At the r2SCAN meta-GGA level, Ge2 O6 Re1 (space group P-31m, trigonal) shows a shear modulus μ of 143 GPa and an elastic modulus of 362 GPa. According to r2SCAN meta-GGA, Ge1 P2 Sr5 (space group P2_1/c, monoclinic) has a density ρ of 3.59 g/cc, a ΔE vs. competing phases of 18 meV atom⁻¹ and a cohesive energy per atom of 3.47 eV atom⁻¹. At the r2SCAN meta-GGA level, Cu1 Fe1 O5 V1 (space group Pnnm, orthorhombic) shows an average volume per atom of 13.5 A^3/atom. According to r2SCAN meta-GGA, Rh1 S4 Sc1 Sr1 (space group R3m, rhombohedral) has an average volume per atom of 21.1 A^3/atom. At the r2SCAN meta-GGA level, Ca1 Cl3 F18 K1 (space group P3, trigonal) shows a calculated band gap of 3.70 eV. According to r2SCAN+rVV10, Ge1 Sb1 Se4 (space group P-1, triclinic) has a formation energy per atom of -0.25 eV atom⁻¹. At the r2SCAN+rVV10 level, In2 O5 Sn1 (space group Pnma, orthorhombic) shows a calculated band gap of 1.61 eV. According to r2SCAN+rVV10, Cu1 In3 Te5 (space group C2, monoclinic) has a calculated band gap of 0.63 eV. At the r2SCAN meta-GGA level, BaZn3O4 (space group I-42m) shows a total magnetic moment per atom of 0.00 μB per atom. At the DFT (PBEsol) level, As3 Ti1 V4 (space group Pnma, orthorhombic) shows an average volume per atom of 14.1 A^3/atom. According to r2SCAN+U, Mo3 O6 Y1 (space group Ia-3, cubic) has a total magnetic moment per atom of 0.00 μB per atom. According to r2SCAN meta-GGA, YBiO4 (space group P21/c) has a shear modulus μ of 63 GPa and an elastic modulus of 165 GPa. At the r2SCAN meta-GGA level, Ag1 In1 O8 Se2 (space group C2/m, monoclinic) shows a shear modulus μ of 20 GPa and an elastic modulus of 52 GPa. According to r2SCANh, Mg3Sb2 (space group Ia-3) has a total magnetic moment per atom of 0.00 μB per atom. According to r2SCAN meta-GGA, Fe8BeB15 (space group P1) (remark: the magnetic order is undecided) has a maximum on-site magnetic moment of 0.17 μ_B, a magnetization of 0.05 T, a magnitude of the spin polarization at the Fermi level of 67 % and a ferromagnetic stabilization energy relative to the lowest competing magnetic order of 3 meV per magnetic atom. According to r2SCAN+rVV10, Al2 Au1 S5 Ti1 (space group C2/m, monoclinic) has a formation energy per atom of -0.96 eV atom⁻¹. According to r2SCAN meta-GGA, Fe3 Rh4 (space group R-3, rhombohedral) has an incompressibility of 218 GPa. At the r2SCAN+rVV10 level, As1 Sb1 Te3 (space group C2/m, monoclinic) shows a density ρ of 6.19 g/cc and a cohesive energy per atom of 2.74 eV atom⁻¹. According to r2SCAN meta-GGA, CaNb3O8 (space group Cm) (remark: the magnetic order is undecided) has a total magnetic moment per atom of 0.08 μB per atom. According to DFT (PBEsol), Bi2O3 (space group P31c) has a formation energy per atom of -1.22 eV atom⁻¹. In experiments on Bi2O3 (P21/c), the formation enthalpy is -577 kJ/mol (298 K). At the r2SCAN+rVV10 level, Mo4Te3 (space group Cccm) shows a density ρ of 7.89 g/cc, a ΔE vs. competing phases of 225 meV atom⁻¹, a cohesive energy per atom of 4.50 eV atom⁻¹ and a density of states at the Fermi level of 0.56 per eV per atom. According to r2SCAN meta-GGA, F2 Fe1 In1 O2 (space group I4_1md, tetragonal) has a density ρ of 5.49 g/cc, a ΔE vs. competing phases of 110 meV atom⁻¹ and a cohesive energy per atom of 4.52 eV atom⁻¹. At the r2SCAN meta-GGA level, CuAl3O5 (space group Cm) shows a formation energy per atom of -2.81 eV atom⁻¹. According to r2SCAN meta-GGA, Mn16 Ta17 Zr4 (space group I4/mmm, tetragonal) has an incompressibility of 183 GPa. At the r2SCAN meta-GGA level, Au1 N1 S1 Si1 (space group C2/c, monoclinic) shows an average volume per atom of 17.2 A^3/atom. According to r2SCAN meta-GGA, marcasite-type MnSb2 (space group Pnnm, orthorhombic) has a maximum on-site magnetic moment of 3.77 μ_B, a magnetization of 0.00 T, a magnitude of the spin polarization at the Fermi level of 0.00 % and a ferromagnetic stabilization energy relative to the lowest competing magnetic order of -48 meV per magnetic atom. Experimentally, it has an ordered moment of 2.7 μB (for Mn, 4 K, powder neutron diffraction). According to r2SCAN meta-GGA, Ga2SiN3 (space group Pmn21) has a calculated band gap of 2.07 eV. According to r2SCAN meta-GGA, a (110)-oriented antiperovskite MgCo3C surface has a work function of 4.35 eV. At the r2SCAN meta-GGA level, Nb2 O7 Sn1 (space group C2/c, monoclinic) shows a density ρ of 5.72 g/cc, a ΔE vs. competing phases of 4 meV atom⁻¹ and a cohesive energy per atom of 6.18 eV atom⁻¹. At the anisotropic Eliashberg theory in r2SCAN level, Mo1 Ru7 (space group P-6m2, hexagonal) shows a Tc (anisotropic Eliashberg, r2SCAN) of 2.7 K. According to r2SCAN meta-GGA, Zn3InGaN4 (space group Pca21) has a total magnetic moment per atom of 0.00 μB per atom. At the r2SCAN+rVV10 level, rock salt BaTe (space group Fm-3m, cubic) shows an average volume per atom of 43.3 A^3/atom. Experiment gives it a volume of 42.62 Å³/atom (diffraction).